formula	space group	case	functional	result	measured
wurtzite InAs	P63mc	-4.5% biaxial strain in the (0001) plane	PET-OMAD-S (machine-learned potential)	atomic volume 26.5 Å^3/atom	unstrained InAs (F-43m): volume = 27.79 Å³/atom (diffraction)
MoTaN2	Pnnm	-	PET-MAD-S 1.6 (machine-learned potential)	heat of formation -0.84 eV per atom	-